Computed values

## ThIrBi, (110) film, with a thickness of about 7 Å
r²SCAN results
electron work function: 3.56 eV

## ErPdAsP (P4/nmm)
PBEsol results
cell length a: 3.889 angstrom
lattice parameter c: 9.464 angstrom

## Pd$_7$Cu$_3$ (C2/m), neutral Pd vacancy (site 2 of 4), 30-atom supercell
r2SCAN+SOC results
average DOS within approximately ±0.4 eV of the Fermi level: 0.984 states/eV per atom

## ThMn12 (I4/mmm), Fe substituting for Mn (14-fold site), 1 in 24
PBEsol results
remark: doubtful: the cells may be in different spin or electronic states, so their differences needn't come from the stated change
substitution energy E$_{sub}$: 0.07 eV

## U$_3$H$_2$O$_{10}$ (P$\bar{1}$), substitutional P impurity at the O site (site 5 of 5), 1 out of 20
LDA+U results
calculated occupied-unoccupied gap: 0.367 eV

## Cs$_2$PtF$_4$Cl$_2$ (I4/mmm), (1 0 0) surface, film thickness 3.5 Å
MGGAC results
calculated direct gap E$_g$,dir: 3.251 eV

## ordered Mg$_{0.5}$Hg$_{0.5}$Te (I$\bar{4}$2d), (1 1 0) surface, film thickness 13.7 Å
rVV10 results
remark: doubtful: it includes the strain energy of another functional's geometry
surface energy per unit area: 0.36 J m-2

## Ca$_3$Au$_9$Sn$_2$ (C2/m), neutral Au vacancy (next to 4 Au and 4 Sn), 28-atom supercell, referenced to the pure elements
r²SCAN results
formation enthalpy: 0.65 eV

## KPF$_6$ (R$\bar{3}$)
r2SCAN+D3(BJ)-ATM results
mean atomic volume: 12.7 A^3/atom
observed: KPF6 (Pa-3): volume 14.32 Å³/atom (diffraction)

## CuHfNS (R$\bar{3}$m), (11$\bar{2}$0) surface, film thickness 5.4 Å
HSE06 results
surface energy per unit area: 1.20 J m-2

## V3Nb2Cr2 (C2/m)
r²SCAN results
mean atomic volume: 14.1 A^3/atom

## IrCuZnGa, (100) film, about 10 Å thick, with Ag for the outermost Cu
LDA results
electron work function: 4.63 eV